Computed values

DFT-PBE gives SiGe2C (P-4m2, #115) (+1% axial strain in the [100] direction) a volume of 17 Å³/atom. DFT-PBEsol predicts that rhombohedral LaAlO3 (at p = 6 GPa) (remark: without LO-TO splitting) has an ω_max(Γ) of 790 cm-1. SCAN predicts that Sn3GeO8 (P2/m) (remark: doubtful: it includes the strain energy of another functional's geometry) has a formation energy per atom of -1.8 eV/atom. DFT-r2SCAN gives CsGeI3 (R3m) a theoretical VBM–CBM gap of 1.2 eV. In the lab, it shows a band gap of 1.6 eV. DFT-PBE predicts that Mn2CuAl (Pmmm, #47) (remark: doubtful: it includes the strain energy of another functional's geometry) has a formation energy per atom of 0.0 eV/atom. DFT-PBE gives ScGaMgO4 (R3m, #160) an electron effective mass m* of 0.41 m_e. DFT-PBEsol predicts that zincblende MgS (remark: without LO-TO splitting) has an ω_max(Γ) of 334 cm-1. Experiment gives MgS (Fm-3m) a highest zone-centre phonon of 240 cm⁻¹ (infrared spectroscopy). DFT-PBEsol predicts that Heusler Cu2NiSn has a density of states within about 0.2 eV of the Fermi energy of 0.420 states/eV per atom and an avg. Fermi velocity vF of 7.582 10⁵ m/s. PBE+U predicts that Rb2VOF4 (Cmcm) has a lattice parameter along the a axis of 6.167 Å, a lattice constant b of 14.71 Å and a lattice parameter c of 6.778 Å. DFT-PBEsol gives ZrNbMoN3 (P21/m) (+2% uniaxial strain along [001]) a maximum distance from N to its first-shell neighbors of 2.250 Å and an average lateral strain of -0.483 %. DFT-PBE gives VTaNb2N4 (P4/mmm, #123) a magnetic moment per atom of 0.1 μB/atom. AM05 predicts that ZnMnSSe (R3m, #160) (remark: not the ground state) has a magnetic moment per atom of 1.2 μB/atom. PET-OMAD-S (machine-learned potential) predicts that Na2Zn2SiSe (P4mm, #99) (under biaxial strain of -3% in the (001) plane) has a volume of 20 Å³/atom. DFT-PBEsol predicts that CaTiO3 (P4mm, #99) (cell parameters taken from SrTiO3) has a theoretical smallest direct gap of 2.622 eV. Experiment gives unstrained CaTiO3 (orthorhombic perovskite, Pnma) a smallest direct gap of 3.5 eV (Gamma-Gamma, approximate). DFT (LDA) gives Lu3NTe3 (P-62m, #189) (remark: doubtful: it includes the strain energy of another functional's geometry) a formation energy per atom of -1.3 eV/atom. DFT-PBE gives an isolated sheet of CrAlBr6 an IP of 6.5 eV. MACE-MPA-0+D3(BJ) (machine-learned potential) predicts that In3AlGa2P3As3 (P31m, #157) (P31m-ordered, unlike-pair fraction 67%) has a volume of 24 Å³/atom. PBE+D3(BJ) gives W2MoReS8 (P3m1) (-2.4% biaxial strain in the (0001) plane) a volume of 17 Å³/atom. DFT-PBE gives rocksalt ZnO (Fm-3m, #225) (under biaxial strain of -2% in the (111) plane) (remark: without LO-TO splitting) an ω_max(Γ) of 242 cm-1. In experiments on ZnO (P63mc), the highest zone-centre phonon is 552 cm⁻¹ (the silent B1 mode, at 10 K, by inelastic neutron scattering, on a single crystal). DFT (LDA) gives 4H-Si (P63/mmc, #194) a Debye temperature derived from elastic moduli of 639.2 K. In the lab, Si (phase not stated) shows a Debye temperature of 645 K (listed as high-temperature value). DFT-r2SCAN gives BaSnTi2O6 (Imm2, #44) a theoretical VBM–CBM gap of 1.7 eV. PBEsol+SOC gives Pb2SnS2Te (I4mm, #107) (remark: doubtful: it includes the strain energy of another functional's geometry) a formation energy per atom of -0.4 eV/atom. PW91 predicts that BaFe2ZrO6 (P4/mmm) (remark: doubtful: it includes the strain energy of another functional's geometry) has a formation energy per atom of -2.1 eV/atom. DFT-PBEsol predicts that MoSeO4 (Cmmm) (remark: not the ground state) has a volume of 11 Å³/atom. SevenNet-0 (machine-learned potential) gives LaScAl2O6 (R32, #155) a volume of 10 Å³/atom. PET-OMat-S+D3(BJ) (machine-learned potential) gives In5GaP6 (P-4m2) (+1% uniaxial strain along [001]) an E(ε) − E(0) of 0.441 meV/atom and a stress along the uniaxial loading direction (positive for tension) of 0.595 GPa. PET-OMat-S (machine-learned potential) predicts that VWN2 (P63/mmc, #194) has a lowest zone-center optical phonon frequency (negative if imaginary) of 90.60 cm-1. DFT-r2SCAN gives KNaO (F-43m, #216) a theoretical VBM–CBM gap of 2.3 eV. RPBE predicts that bct Sn (I4/mmm) (remark: doubtful: it includes the strain energy of another functional's geometry) has a ΔE with respect to the β-tin structure of 43.37 meV/atom. WC predicts that ordered W0.75Mo0.25N (P3m1, #156) has a theoretical VBM–CBM gap of 0.0 eV. PET-OMAD-S (machine-learned potential) gives fluorite-type ScH2 (Fm-3m, #225) (under biaxial strain of +2% in the (001) plane) a volume of 9 Å³/atom. When unstrained ScH2 (Fm-3m) is measured, the volume is 9.12 Å³/atom (diffraction). optB88-vdW gives TiReS2Se2 (R3m, #160) (cell parameters taken from WReS2Se2) a theoretical VBM–CBM gap of 0.0 eV.